Computed values

r2SCAN with independent particles and HSE06's gap, where absorption reaches 1 per μm predicts that alabandite (manganese sulfide) (at the r2SCAN geometry) (remark: by direct transitions alone, 0.68 eV above the indirect gap) has a calculated optical bandgap of 3.55 eV.
RPBE gives B2 IrAl (Pm-3m) an enthalpy of formation of -0.9 eV/atom. In experiments on IrAl (Pm-3m), the formation enthalpy is -185.5 kJ/mol, or -0.9613 eV/atom (powder, direct synthesis calorimetry).